First-principles data

Zn₃Sb₂ (zinc antimonide) (C2/m, #12), +2.4% (010) biaxial strain
functional: PET-MAD-S 1.6 (machine-learned potential)
atomic volume: 26.2 Å³ per atom

Cr2S3Se (P3m1), +1% biaxial strain in the (0001) plane
functional: rev-vdW-DF2
atomic volume: 17.0 Å³ per atom

ZnAl₂C (zinc aluminum carbide) (R3̄m, #166)
functional: MACE-MPA-0 (machine-learned potential)
atomic volume: 14.8 Å³ per atom

SrCu2O2 (I41/amd)
functional: PBEsol
atomic volume: 14.4 Å³ per atom

ordered PbS₀.₂₅Te₀.₇₅ (P4/mmm, #123)
functional: optPBE-vdW
atomic volume: 34.0 Å³ per atom

Nb3MoC4 (I4/mmm)
functional: PBEsol
atomic volume: 10.8 Å³ per atom

Li2MgCl4 (Cmmm)
functional: r2SCAN
atomic volume: 19.2 Å³ per atom

Zn₅In₂S₈ (zinc indium sulfide) (I4̄m2, #119), -0.8% uniaxial strain parallel to [110]
functional: HSE06
atomic volume: 21.9 Å³ per atom

Mn₅CuGe₂ (manganese copper germanide) (Amm2, #38)
functional: MACE-MPA-0 (machine-learned potential)
atomic volume: 12.5 Å³ per atom

beta-TaRu, P = 3 GPa
functional: r²SCAN-L
atomic volume: 15.7 Å³ per atom
expt.: TaRu (Pm-3m) at ambient pressure: volume 16.19 Å³/atom (diffraction)

fcc Sn
functional: GFN1-xTB (tight binding)
atomic volume: 20.2 Å³ per atom
expt.: Sn (I41/amd): volume 27.05 Å³/atom (diffraction)

Sr₂Bi₂O₇ (strontium bismuth oxide) (C2/m, #12)
functional: r2SCAN
atomic volume: 19.5 Å³ per atom

HfV₈Mo₂W intermetallic (P3m1, #156), P = 5 GPa
functional: PBEsol
atomic volume: 14.0 Å³ per atom

Hf₃NbRh₁₂ intermetallic (Im3̄m, #229), P = 4 GPa
functional: r2SCAN
atomic volume: 14.6 Å³ per atom

Ni₂AgSn intermetallic (Ama2, #40), P = 2 GPa
functional: r2SCAN
atomic volume: 14.3 Å³ per atom

Sc5Ir6Al (Immm)
functional: r2SCAN
atomic volume: 16.0 Å³ per atom